Simulation summary

* Si-I(001) surface, 16.3 Å film, hydrogen-capped: HSE06@PBE calculated bandgap energy 1.52 eV [measured: bulk Si (Fd-3m): band gap = 1.11 eV (300 K)]
* SnGeO₄(001) surface (space group P4̄2₁m), 12.2 Å film: GGA-PBEsol (remark: doubtful: the gap is so narrow that the bands may be crossed or inverted) calculated bandgap energy 0.08 eV
* InI₃O₉ (space group P6₃): HSE06@PBE calculated bandgap energy 4.78 eV
* zinc blende InP: HSE calculated bandgap energy 1.61 eV [measured: band gap = 1.34 eV (zincblende, 300 K, direct)]
* zinc blende CdSe(110) surface, 8.6 Å film: HSE calculated bandgap energy 2.32 eV [measured: bulk CdSe (sphalerite, F-43m): band gap = 1.7 eV (300 K, direct)]
* naquite (FeSi): DFT-LDA (remark: doubtful: the gap is so narrow that the bands may be crossed or inverted) calculated bandgap energy 0.11 eV [measured: band gap = 0.07 eV (cubic B20, single crystal, 10 K, infrared reflectivity with Kramers-Kronig analysis)]
* Al₄N₃F₃(100) surface (space group C2), 4.1 Å film: GGA-PBEsol calculated bandgap energy 0.48 eV
* zinc blende AlSb(110) surface, 8.8 Å film: HSE06@PBE calculated bandgap energy 1.35 eV [measured: bulk AlSb (F-43m): band gap = 1.6 eV]
* EuGe₂ (europium germanide) (space group P6/mmm), (112̄0) face, 8.8 Å film: GGA-PBE calculated bandgap energy 0.00 eV
* SnMg₂GeO₄ (space group Pm): PBE+D3(BJ) calculated bandgap energy 1.39 eV
* WCu₂S₂Se₂ (space group Cmm2), 2D slab, 2 layers: optB88-vdW calculated bandgap energy 1.26 eV
* MgO (magnesium oxide) (space group Fm3̄m): PBE0 calculated bandgap energy 7.25 eV [measured: band gap = 7.8 eV (rock-salt, approximate)]
* MgZnO2 (space group Pmc21), (010) surface, 16.8 Å film: HSE06@PBE calculated bandgap energy 3.47 eV [measured: Mg0.5Zn0.5O (alloy): band gap = 4.5 eV (film)]
* HfZrO4 (space group I41/a): revPBE calculated bandgap energy 4.17 eV
* SnGeTi2O8 (space group P3): B3LYP calculated bandgap energy 5.62 eV
* GaSe (gallium selenide), 2D slab: PBE0@PBE calculated bandgap energy 3.65 eV
* RbF (space group Fm-3m), (001) surface, 13.7 Å film: HSE06@PBE calculated bandgap energy 6.82 eV [measured: bulk RbF (NaCl structure, Fm-3m): band gap = 10.3 eV]
* In₄Sb₃As (space group P4̄3m): r2SCAN+D4 calculated bandgap energy 0.00 eV
* rock salt SrSe (space group Fm3̄m): DFT-LDA calculated bandgap energy 1.90 eV [measured: band gap = 3.81 eV (NaCl type, single crystal, 2 K, indirect, X conduction band to Γ valence band)]
* WSSe (space group R3m): PBE+D3(BJ) calculated bandgap energy 0.82 eV [measured: WSSe (R3m): optical gap = 1.77 eV (film, 1 layer, 295 K, micro-photoluminescence peak)]
* GaAlN₂ (gallium aluminum nitride) (space group P3m1), (112̄0) face, 4.8 Å film: DFT-LDA calculated bandgap energy 1.51 eV
* TiO2 (space group P6222): HSE calculated bandgap energy 4.94 eV [measured: TiO2 (anatase, I41/amd): band gap = 3.23 eV]
* intermetallic Cu₂Ag₄GaSn (space group Amm2): optB86b-vdW calculated bandgap energy 0.00 eV
* TiSn₂S₆ (titanium tin sulfide) (space group C2/m): GGA-PBEsol calculated bandgap energy 0.27 eV